Calculated properties

SCAN predicts that a neutral Au(Se) center in orthorhombic AuRbSe in Cmcm, no. 63 (biaxial ε_∥ = +1.6% on (100), 24 atoms/cell) has a largest spin moment on one atom of 0.176 μB.
SCAN gives monoclinic CdZnMg8O10 in C2/m, no. 12 a hole mass (harmonic mean over directions) of 1.998 m_e.
DFT-PBEsol predicts that a two-dimensional structure of Sn4S4Te3Se (remark: doubtful: the cell and its end members may not have kept one structure) has an energy of mixing from SnSSe and SnSTe as such sheets of 5.446 meV/atom.
DFT-PBE predicts that a neutral v(Mg) center (next to 3 S and 1 Te) in trigonal Mg4S2SeTe in P3m1, no. 156 (32-atom simulation cell) (remark: doubtful) has a net spin moment of the cell of 0.223 μB and a largest spin moment on one atom of 0.098 μB.
DFT-HSE06 gives trigonal GaIn3TeSe3 in P3m1, no. 156 a calculated widest gap near the Fermi level of 0.819 eV and a calculated gap between filled and empty levels of 0.819 eV.
DFT-PBE predicts that the (001) surface of GeSi3 in C2/m (20.0 Å film, hydrogen-capped) has a distance between the film's outermost nuclei other than H of 18.75 Å and a shortest distance between two atoms other than H of 2.372 Å.
As measured, Al (Fm-3m) has a mean surface energy of 0.98 J/m². r²SCAN+D3(BJ) predicts that the (311) facet of face-centered cubic aluminum (3.6 Å slab) (remark: doubtful: it includes the strain energy of another functional's geometry) has a surface energy of 1.37 J/m².
PET-OMat-S+D3(BJ) (machine-learned potential) gives a neutral Bi-on-Te antisite (site 3 of 6) in BiSb5Se3Te6 in P1 (30-atom cell, from the pure elements) a formation energy of 0.40 eV.
DFT-PBE gives a Ca(Y) center in scheelite-type yttrium chromate(V) (substitution level 1/4) a lattice constant a of 5.046 Å, a lattice constant c of 11.41 Å, a mean distance from the doped site to its 8 nearest neighbours of 2.453 Å and a change in volume per atom of 1.034 %.
PBE+D3(BJ) predicts that NbWS4 in P-6m2 has a lattice constant a of 3.225 Å and a lattice constant c of 11.99 Å.
optB88-vdW predicts that a neutral v(Se) center in tetragonal copper(II) selenide in P4/nmm, no. 129 (32-atom supercell, Se-rich conditions) (remark: doubtful: it includes the strain energy of another functional's geometry) has a formation energy of 1.52 eV.
DFT-r2SCAN gives the (100) facet of tetragonal CdKSb in P4/nmm, no. 129 (14.4 Å slab) an electron affinity of 2.67 eV.
r²SCAN+SOC gives the (10-10) facet of trigonal Zr2HfN3 in P-3m1, no. 164 (11.1 Å slab) (remark: doubtful: it includes the strain energy of another functional's geometry) a surface energy of 2.54 J/m².
PBE0 predicts that InGa4AlP6 in R3 has a calculated widest gap near the Fermi level of 2.816 eV and a calculated gap between filled and empty levels of 2.816 eV.
Experiment gives TiO2 (rutile, P42/mnm) a mean surface energy of 2.2 J/m² (surface enthalpy). DFT-PBE gives the (001) facet of titanium dioxide(B) (6.3 Å slab) a surface energy of 0.39 J/m².
In the lab, LaRu2Si2 (I4/mmm) shows a = 4.22, c = 9.951 Å (diffraction). DFT-PBEsol predicts that LaRu2Si2 in I4/mmm has a lattice constant a of 4.196 Å and a lattice constant c of 9.858 Å.